monoclinic Bi7O5F11 [C2] (r²SCAN-relaxed geometry) was studied in G0W0 from r2SCAN, plus r2SCAN's shift by spin-orbit coupling, where its calculated band gap equals 5.45 eV. Measurements on it find a band gap of 4.05 eV (UV-vis diffuse reflectance).
Within HSE06, orthorhombic LaFeO3 [Pnma] is found to have a calculated band gap of 3.64 eV.
Within HSE06, pyrite-type nickel disulfide (r²SCAN-relaxed geometry) is found to have a calculated band gap of 2.25 eV. Measurements on it find a band gap of 0.27 eV (vaesite, 300 K, approximate value).
orthorhombic NbCsB2O6 [Pmn21] (r²SCAN-relaxed geometry) was studied in B3LYP, where its calculated band gap equals 5.15 eV.